We ran SevenNet-l3i5 (machine-learned potential) on IrCo2Si6 (P-3m1) (remark: without LO-TO splitting) and found that its highest Γ-point phonon frequency is 398 cm-1.
We ran PBEsol on Sc₂LaS₄Cl (P4/mmm, no. 123) (remark: doubtful) and found that its ε(0) is 15.1.
We ran LDA on C15 V₂Hf and found that its electronic DOS in a window of about ±0.2 eV centered on the Fermi energy is 1.873 states/eV per atom.
In the lab, GaP0.5As0.5 (alloy, F-43m) shows a band gap of 2.0 eV (300 K). When ordered GaP₀.₅As₀.₅ (F-43m, no. 216) is calculated with HSE06, the calculated bandgap energy is 1.86 eV.
When NbMo3N4 (P2/m) (-1.5% uniaxial strain along [001], other dimensions held) is calculated with PBEsol, the electronic DOS in a window of about ±0.2 eV centered on the Fermi energy is 0.459 states/eV per atom, the E_strained − E_unstrained is 6.135 meV atom⁻¹ and the longitudinal stress in uniaxial tension (+) or compression (−) is -13.08 GPa.
We ran MACE-MPA-0 (machine-learned potential) on BIn2N3 (P3m1) (remark: without LO-TO splitting) and found that its highest Γ-point phonon frequency is 1089 cm-1.
We ran MACE-MPA-0 (machine-learned potential) on HgCd₃S₂Se₂ (Pmm2, no. 25) (ε_biax = +0.75% in the (100) plane) and found that its E_strained − E_unstrained is 0.694 meV atom⁻¹ and its average of the two in-plane principal stresses (tension taken as positive) is 0.520 GPa.
When Ni8GeSi3 (Imm2) is calculated with MACE-MPA-0 (machine-learned potential), the average volume per atom is 11.2 Å^3/atom.
We ran PBEsol on GaInO₃ (R32, no. 155) (ε_biax = -2% in the (0001) plane) and found that its electron effective mass is 0.19 m_0.
When CaSr₂O₃ (P-3m1, no. 164) (ε_biax = -1.2% in the (0001) plane) is calculated with GW (G₀W₀@PBE), the calculated bandgap energy is 5.18 eV.
When VN (P6₃/mmc, no. 194) is calculated with r²SCAN, the electronic DOS in a window of about ±0.2 eV centered on the Fermi energy is 0.447 states/eV per atom and the mean carrier speed at the Fermi energy is 2.788 10⁵ m/s.
We ran PBE on IrTiSi₄ (R-3m, no. 166) and found that its electronic DOS in a window of about ±0.2 eV centered on the Fermi energy is 0.377 states/eV per atom.